DFT results

Bi3RhMn (Cmmm) by r2SCAN+rVV10 → shear modulus μ 13 GPa, Young's modulus E 35 GPa
Ir2ScO6 (P2_1/m) by r²SCAN → B0 202 GPa
hexagonal gallium monosulfide, scheme: MBD-FI, parts: layers by HSE06+MBD-FI (on r2SCAN+rVV10's structures) → exfoliation energy E_exf from HSE06 with the MBD-FI dispersion correction 12.6 meV/Å^2
BaLa2F8 (C2/m) by HSE06 → HSE06-calculated position of the strongest infrared absorption line 234 cm-1, IR intensity of the strongest mode (HSE06) 900 km/mol per formula unit, HSE06 total integrated infrared absorption intensity per unit volume 17.71 km/mol per Å³, fraction of the total IR intensity in the strongest line (HSE06) 29 %, HSE06 maximum zone-center phonon frequency without the non-analytical term correction 414 cm-1
Zn4SeS3 (P-43m) by r²SCAN → enthalpy of formation -0.94 eV atom⁻¹
orthorhombic zinc tin nitride (Pna2_1) by r²SCAN → lowest antisite pair formation energy 1.14 eV
Cd3HgSe4 (P-4m2) by PBEsol → shear modulus μ 15 GPa, Young's modulus E 41 GPa
Ag2Pd7(10-10) (P-31m) by RPBE → work function Φ 4.51 eV
Nb7FeLi24O32 (R3m) by HSEsol → volume 8.9 Å3/atom
Sb2TeO6 (C2/c) by r2SCAN+rVV10 → position of the hole polaron level relative to the valence band edge 0.87 eV, self-trapped hole (STH) binding energy 0.33 eV
InBiTe2 (R-3m) by r²SCAN → B0 33 GPa
chalcopyrite AgAlSe2 (I-42d) by HSE06+D3 → volume 23.7 Å3/atom [lab value: volume = 23.83 Å³/atom (diffraction)]
MgBeS2 (I-42d) by HSE06 → enthalpy of formation -1.33 eV atom⁻¹
Mg2SeS (P-4m2) by G0W0 from r2SCAN (with r2SCAN's spin-orbit coupling added) → theoretical G0W0+SOC direct band gap 4.81 eV, theoretical Eg,dir − Eg (G0W0+SOC) 0.00 eV
Ga7Sr2Li(112) (P-4m2) by RPBE (remark: relaxed again to a volume 8% larger than its try's) → adsorption energy of atomic hydrogen at the GGA-RPBE level -0.32 eV
Dy6TlS4 (C2/m) by r²SCAN → B0 78 GPa
Fe4Pd5 (I4/mmm), (100) surface by r²SCAN → specific surface energy 1.85 J/m^2
vanadium(IV) oxide(R) by r²SCAN → B0 242 GPa [lab value: VO2 (monoclinic M1, P21/c): bulk modulus = 194 GPa (single crystal, 300 K, single-crystal XRD equation of state)]
Na5CsTe3 (Cmcm) by r2SCAN+rVV10 → volume 33.4 Å3/atom
orthorhombic Ba2SiO4 (Pnma) by r²SCAN → particle elongation (Gibbs–Wulff construction) 1.02, flatness of the Wulff construction 1.157, Wulff area fraction of the main facet family 24 %, surface energy weighted by Wulff facet area fractions 0.79 J/m^2, 5 nm particle formation energy -3.163 eV atom⁻¹, equilibrium crystal shape (ECS) sphericity Ψ 0.94
SiSe (silicon monoselenide) (Pnma), (011) surface by HSE06, as a correction to r2SCAN+rVV10 → IP_HSE06 4.84 eV, EA (HSE06, most stable surface) 4.12 eV
BeZnO2 (I-42d) by r2SCANh → total magnetic moment per atom 0.00 μB per atom
Ti3N (R-3c), dilute Ca solute by r²SCAN → solution energy of Ca 2.74 eV, enthalpy of solution of Ca at saturation 2.74 eV, ΔV per Ca atom 8.4 Å³
ZnLiI3 (Cmc2_1) by HSE06+D3 → enthalpy of formation -0.95 eV atom⁻¹